First-principles data

## Ti2Ag in I4/mmm, Cd substituting for Ti, 25% Cd
DFT-r2SCAN results
mean density of states in a window of roughly ±0.4 eV centred on E_F: 0.924 states/eV per atom

## W2Mo5 in I4/mmm
DFT-r2SCAN results
calculated band gap: 0.0 eV

## Nb3WMo2(010) slab in Cm, film 8.0 angstroms in thickness
DFT-HSE06 results
WF: 3.7 eV

## YRhAu2 in I4/mmm
PET-OMat-S (machine-learned potential) results
elastic constant C44: 64.47 GPa
Poisson's ratio (Voigt–Reuss–Hill average): 0.335
polycrystalline longitudinal elastic wave velocity v_l: 3.861 km/s
transverse wave speed c_T in a polycrystalline solid: 1.923 km/s
Debye temperature derived from elastic moduli: 242.7 K

## SrRh2Al2(100) slab in P4/nmm, film 8.6 angstroms in thickness
DFT-PBEsol results
surface energy per unit area: 1.4 J/m^2

## SnSSe in P63mc
DD-RSH-CAM results
calculated largest eigenvalue gap in the neighborhood of the Fermi level: 1.717 eV
calculated ε(lowest unoccupied) − ε(highest occupied): 1.717 eV
experiment: SnSSe (alloy, P-3m1): band gap = 1.59 eV (nanostructure, diffuse reflectance)

## Y8As3PS4 in R-3m, neutral arsenic-on-sulfur antisite (As_S) (site 1 of 2), 32-atom supercell
DFT-r2SCAN results
mean density of states in a window of roughly ±0.4 eV centred on E_F: 0.293 states/eV per atom

## TiMoSeTe3 in C2/m, 2D form, 2L
DFT-HSE06 results
calculated band gap: 0.0 eV

## Sc2Co3Cu3Au in Cm
DFT-r2SCAN results
mean density of states in a window of roughly ±0.4 eV centred on E_F: 0.534 states/eV per atom
spin polarization near E_F: -24.96 %
maximum local spin moment: 1.613 μ_B

## Cr2AgS4 in I41/amd, neutral S-on-Cr antisite, 28-atom cell, from the pure elements
DFT-PBEsol results
formation enthalpy: 2.6 eV

## CaPtSb in Pnma, arsenic on the antimony site (As_Sb), 25% As doping
optB86b-vdW results
mean density of states in a window of roughly ±0.4 eV centred on E_F: 0.410 states/eV per atom

## Sc4InGeC2(11-20) slab in P-6m2, film 4.9 angstroms in thickness
MACE-MPA-0 (machine-learned potential) results
surface energy per unit area: 1.3 J/m^2

## MgCdSSe(110) slab in P4/mmm, film 16.3 angstroms in thickness
DFT-HSE06 results
electron affinity χ: 4.5 eV

## Au5Cu3 in Cmmm
r2SCAN+D4 results
mean density of states in a window of roughly ±0.4 eV centred on E_F: 0.282 states/eV per atom

## YCuAl2 in C2/m
DFT-PBEsol results
mean density of states in a window of roughly ±0.4 eV centred on E_F: 0.534 states/eV per atom

## FrHPo in Amm2, (010) surface, 6.2 Å film
DFT-r2SCAN results
surface energy per unit area: 0.1 J/m^2

## tetragonal GeP(110) slab, film 5.0 angstroms in thickness
BEEF-vdW results
remark: doubtful
mean density of states in a window of roughly ±0.2 eV centred on E_F: 0.476 states/eV per atom

## Mg2La3Ag in C2/m
AM05 results
mean density of states in a window of roughly ±0.4 eV centred on E_F: 1.072 states/eV per atom

## LaRh2B2N(100) slab in I4/mmm, film 9.7 angstroms in thickness
r2SCAN+rVV10 results
mean density of states in a window of roughly ±0.2 eV centred on E_F: 0.255 states/eV per atom

## HfTi2Fe3Ir2RhGa3 in Cm
DFT-PBEsol results
E_f: -0.6 eV atom⁻¹

## LiAuH2(11-20) slab in R-3m, film 14.1 angstroms in thickness
DFT-r2SCAN results
remark: doubtful: the k-points may have missed a band edge, or a crossing of bands
electron affinity χ: 3.7 eV

## BaPtBi3(010) slab in Pmn21, film 6.5 angstroms in thickness
DFT-HSE06 results
calculated band gap: 0.0 eV

## TlI3 in Pnma, (001) surface, 14.4 Å film
DFT-r2SCAN results
electron affinity χ: 4.5 eV

## Ag3Bi3ZrS8 in R-3m
MACE-MPA-0 (machine-learned potential) results
G_Hill: 12.00 GPa
Hill Young's modulus E_H: 33.31 GPa
elastic constant C11: 90.66 GPa
elastic constant C12: 41.67 GPa
elastic constant C13: 36.86 GPa
elastic constant C33: 52.63 GPa

## Y2Sb, film with its surfaces parallel to the (001) planes, thickness ≈ 8 Å, Er substituted for the outermost Y
DFT (LDA) results
mean density of states in a window of roughly ±0.2 eV centred on E_F: 2.209 states/eV per atom
spin polarization near E_F: -74.00 %
maximum local spin moment: 2.511 μ_B

## Ti4SnC2Se in P-6m2, molybdenum on the titanium site (Mo_Ti) (site 1 of 2), 1 in every 16 substituted
r2SCAN+D3(BJ)-ATM+SOC results
mean density of states in a window of roughly ±0.4 eV centred on E_F: 0.432 states/eV per atom

## Rh2Ga2Ge(10-10) slab in P-3m1, film 14.3 angstroms in thickness
DFT (LDA) results
remark: doubtful: it includes the strain energy of another functional's geometry
surface energy per unit area: 1.7 J/m^2

## Sn2PtS6 in C2/m, P substituting for S (next to 1 Pt and 2 Sn), 1 in 18
DFT (LDA) results
remark: doubtful: it includes the strain energy of another functional's geometry
energy of substitution: 1.8 eV

## TiTaWAl(110) slab in F-43m, film 9.0 angstroms in thickness
DFT-PBEsol results
WF: 4.7 eV

## Cu3PS4 in P-43m, neutral phosphorus-on-copper antisite (P_Cu), 32-atom supercell
DFT-r2SCAN results
mean density of states in a window of roughly ±0.4 eV centred on E_F: 0.101 states/eV per atom

## CuAg3Al4O8 in R-3m
r2SCAN+D4 results
calculated band gap: 1.8 eV

## MnS2O6F2 in P-3, neutral copper interstitial defect (Cu_i), 33-atom supercell
DFT-HSE06 results
remark: doubtful
calculated largest eigenvalue gap in the neighborhood of the Fermi level: 2.947 eV
calculated ε(lowest unoccupied) − ε(highest occupied): 2.756 eV
total spin magnetic moment of the cell: 14 μ_B
maximum local spin moment: 4.649 μ_B